{"compound": "BaSi2-type BaGe2", "system": "Bi-on-Ge substitution (site 1 of 3), substituted fraction x = 1/32", "method": "DFT (LDA)", "remark": "doubtful: it includes the strain energy of another functional's geometry", "substitution energy [eV]": 0.36}
{"compound": "magnesium cadmium mercury telluride Mg2CdHgTe4", "space_group": "I-4, tetragonal", "system": "neutral interstitial Te, cell size N_atoms = 32", "method": "DFT (r2SCAN)", "largest shift of a host atom [Å]": 1.305}
{"compound": "Mn-Ni compound MnNi3", "space_group": "I4/mmm, tetragonal", "method": "PET-OMat-S (machine-learned potential)", "remark": "not the ground state", "formation energy [eV/atom]": -0.09}
{"compound": "Hg4CdS2Se3", "space_group": "I-4m2, tetragonal", "system": "(100) surface, 4.3 Å thick", "method": "DFT (LDA)", "ionization potential [eV]": 5.67}
{"compound": "MnP-type PtSi", "system": "(110) surface, 7.6 Å thick", "method": "DFT (r2SCAN)", "work function [eV]": 4.86, "expt.": "PtSi (Pnma): work function = 4.97 eV"}
{"compound": "La3CdAlS7", "space_group": "P63", "system": "neutral S vacancy (site 2 of 3), 24-atom cell", "method": "DFT (r2SCAN)", "mean outward shift of the defect site's first shell of neighbours [Å]": -0.094, "largest shift of a host atom [Å]": 0.916}
{"compound": "Ag-Cu-In compound Ag8CuIn3", "space_group": "P3m1, trigonal", "system": "neutral Ag vacancy (site 6 of 8), cell size N_atoms = 48", "method": "r2SCAN+rVV10+SOC", "remark": "doubtful: the cells may differ in a second way, such as a distortion that only some of them made, so their differences needn't come from the stated change", "density of states within about 0.4 eV of the Fermi level [states/eV per atom]": 0.290}
{"compound": "MnCu4ZnAl2", "space_group": "P4/mmm", "system": "neutral Mn vacancy, 32-atom cell, from the pure elements", "method": "PET-OMat-S (machine-learned potential)", "formation energy [eV]": 0.87}
{"compound": "ZnInNO", "space_group": "Pca21", "system": "(100) surface, 14.7 Å film", "method": "DFT (r2SCAN)", "surface energy [J/m2]": 1.25}
{"compound": "RbSbS2", "space_group": "P-1, triclinic", "system": "(001) surface, 11.5 Å thick", "method": "DFT (r2SCAN)", "surface energy [J/m2]": 0.15}
{"compound": "Mg-Pt-Pd compound Mg2Pt3Pd8", "space_group": "P-1, triclinic", "method": "r2SCAN+SOC", "remark": "doubtful: it includes the strain energy of another functional's geometry", "formation energy [eV/atom]": -0.33}
{"compound": "Sn3Si5C3Ge5", "space_group": "Pm", "method": "PBEsol+D3", "density of states within about 0.4 eV of the Fermi level [states/eV per atom]": 0.092}
{"compound": "La2Pt4CuSi3", "space_group": "C222", "system": "In substituting for Si (5-fold site), 1 in 9", "method": "rev-vdW-DF2", "density of states within about 0.4 eV of the Fermi level [states/eV per atom]": 0.497}
{"compound": "Ni-Au-Ga compound Ni2AuGa", "space_group": "Pmma, orthorhombic", "method": "HSEsol", "density of states within about 0.2 eV of the Fermi level [states/eV per atom]": 0.369}
{"compound": "zirconium germanide Zr2Ge", "space_group": "I4/mcm, tetragonal", "system": "(101) surface, 10.4 Å thick", "method": "hybrid DFT (HSE06)", "work function [eV]": 3.37}
{"compound": "Pd-Al compound PdAl2", "space_group": "Fm-3m, cubic", "system": "Ru-on-Al substitution, substituted fraction x = 1/32", "method": "DFT (LDA)", "remark": "doubtful", "density of states within about 0.4 eV of the Fermi level [states/eV per atom]": 0.404}
{"compound": "titanium telluride TiTe", "space_group": "Pnma, orthorhombic", "system": "(110) surface, 9.7 Å thick", "method": "r2SCAN+rVV10", "remark": "doubtful: it includes the strain energy of another functional's geometry", "surface energy [J/m2]": 1.28}
{"compound": "Hf2Ti4SiGeO16", "space_group": "Immm", "method": "LAK", "electron effective mass [m_e]": 1.57}
{"compound": "Mn-Pt-Cu compound MnPt2Cu6", "space_group": "C2/m, monoclinic", "system": "(100) surface, 10.5 Å thick", "method": "DFT (LDA)", "remark": "not the ground state", "calculated band gap [eV]": 0.00}
{"compound": "Ti-Co compound Ti4Co3", "space_group": "P63/m, hexagonal", "method": "SevenNet-0 (machine-learned potential)", "lowest optical phonon at the zone centre (negative if imaginary) [cm⁻¹]": 82.80}
{"compound": "ThCr2Si2-type Rh2SrAs2", "method": "MGGAC", "density of states within about 0.2 eV of the Fermi level [states/eV per atom]": 0.707}
{"compound": "tungsten molybdenum germanide WMo2Ge6", "space_group": "Fmmm, orthorhombic", "system": "(010) surface, 8.2 Å thick", "method": "DFT (r2SCAN)", "density of states within about 0.2 eV of the Fermi level [states/eV per atom]": 0.561}
{"compound": "Tl4InBr5", "space_group": "I4/m", "system": "(100) surface, 20.7 Å film", "method": "vdW-DF3-opt1", "remark": "doubtful: it includes the strain energy of another functional's geometry", "surface energy [J/m2]": 0.19}
{"compound": "lanthanum scandium bismuth phosphide La2Sc2Bi2P", "space_group": "I4/mmm, tetragonal", "system": "(100) surface, 9.7 Å thick", "method": "DFT (r2SCAN)", "work function [eV]": 3.17}
{"compound": "Co-Ni compound CoNi7", "space_group": "Fm-3m, cubic", "method": "DFT-PBEsol", "lattice constant a [Å]": 6.928}
{"compound": "L12 AgPt3", "space_group": "Pm-3m, cubic", "system": "As-on-Ag substitution, substituted fraction x = 1/8", "method": "DFT (LDA)", "density of states within about 0.4 eV of the Fermi level [states/eV per atom]": 0.866}
{"compound": "UPtAl", "space_group": "P-62m", "method": "DFT (r2SCAN)", "magnetic moment [μB/atom]": 0.79, "expt.": "net moment = 0.46 μB/atom (at a low temperature, from the magnetisation, on a single crystal)"}
{"compound": "magnesium cadmium telluride MgCd3Te4", "space_group": "Amm2, orthorhombic", "system": "Bi-on-Cd substitution (site 1 of 2), 16.7% Bi doping", "method": "MGGAC", "net spin moment of the cell [μB]": 1.002, "largest spin moment on one atom [μB]": 0.366}
{"compound": "zinc indium tin phosphide ZnIn2SnP4", "space_group": "I-42m, tetragonal", "system": "Ti-on-In substitution, substituted fraction x = 1/8", "method": "hybrid DFT (HSE06)", "calculated gap between filled and empty levels [eV]": 1.453, "net spin moment of the cell [μB]": 1, "largest spin moment on one atom [μB]": 0.832}
{"compound": "Ca-Zn-In compound CaZnIn5", "space_group": "P4/mmm, tetragonal", "method": "r2SCAN+SOC", "density of states within about 0.4 eV of the Fermi level [states/eV per atom]": 0.387}
{"compound": "Mo3TaS7Se", "space_group": "P3m1, trigonal", "system": "neutral Se vacancy, 48-atom supercell, referenced to the pure elements", "method": "r2SCAN+D3(BJ)", "formation energy [eV]": 2.96}
{"compound": "BaGa2Si2", "space_group": "Cmcm", "system": "neutral Ga vacancy, 30-atom cell, from the pure elements", "method": "DFT-PBEsol", "formation energy [eV]": 1.90}